DFT results

r2SCAN+U+rVV10 run on Ni(NO3)2·6H2O (space group P-1, triclinic) finished: net spin moment = 0.00 μB per atom
r2SCAN+rVV10 run on C8H16CuN4O2 (space group P-1, triclinic) finished: net spin moment = 0.00 μB per atom
r2SCAN+U run on Cl8Li2SrU (space group Cmmm, orthorhombic) finished: net spin moment = 0.17 μB per atom
r2SCAN+U run on MnO8Sn2Te (space group Cmmm, orthorhombic) finished: net spin moment = 0.00 μB per atom
DFT-r2SCAN run on AsEuFe2N (space group Cmcm, orthorhombic) finished: net spin moment = 0.00 μB per atom
r2SCAN+rVV10 run on Cs2Li2Te4U (space group C2/m, monoclinic) finished: net spin moment = 0.00 μB per atom
DFT-r2SCAN run on Ga5Mn2 (space group P4/mbm, tetragonal) finished: net spin moment = 0.73 μB per atom; vs experiment: saturation moment per atom = 0.3871 μB (magnetisation measurement)
r2SCAN+rVV10 run on CoK2S4Ti (space group Fddd, orthorhombic) finished: net spin moment = 0.00 μB per atom